First-principles data

Crystal  Space group  System  experimental value  Functional  Remark  Result
Au5Sn  R32  -3% biaxial strain in the (0001) plane  -  HSE06  doubtful: the k-mesh, or the interpolation on it, may be too coarse  electronic density of states near the Fermi level (within about 0.2 eV) 0.195 states/eV per atom; energy difference ΔE with respect to the unstrained lattice 21.61 meV per atom
TaWZr2C4  R-3m  -  -  PET-MAD-S 1.6 (machine-learned potential)  -  G_VRH 151.5 GPa; VRH-averaged elastic modulus E 377.1 GPa; elastic stiffness c11 437.3 GPa; elastic stiffness c12 140.4 GPa; elastic stiffness c13 160.9 GPa; elastic stiffness c33 412.7 GPa
C5H12S4  I-4  -  -  rVV10  doubtful  hole effective mass m_h* harmonically averaged over directions 3.181 m0
Cu2HgSiSeS2Te  Cm  -  -  PBEsol  -  G_VRH 24.59 GPa; VRH-averaged elastic modulus E 65.92 GPa; Poisson's ratio (Voigt–Reuss–Hill average) 0.341; longitudinal sound speed in the polycrystalline material 4.109 km/s; isotropic aggregate V_S 2.021 km/s
D019 Fe3Ge  P63/mmc  -1.2% biaxial strain in the (0001) plane  unstrained Fe3Ge (P63/mmc): volume = 12.21 Å³/atom (diffraction)  MS2  -  V/N 11.5 Å³ per atom
BiSeI  P2_1/m  +1% biaxial strain in the (100) plane  -  rev-vdW-DF2  -  hole effective mass m_h* harmonically averaged over directions 0.868 m0; energy difference ΔE with respect to the unstrained lattice 0.812 meV per atom; average in-plane stress (σ_xx + σ_yy)/2 (tensile > 0) 0.366 GPa
K2CuAgHf2S6  Amm2  -  -  GAM  -  energy at which optical absorption first reaches 10 per micrometre 2.370 eV; reflectivity at 589 nm 27.95 %; refractive index at 589 nm 3.224; 589 nm extinction coefficient 0.240; refractive index at 193 nm 2.079; 193 nm extinction coefficient 1.635
β-Ni2P2O7  -  -  Ni2P2O7 (P21/c): volume = 10.68 Å³/atom (diffraction)  r2SCAN  -  V/N 10.4 Å³ per atom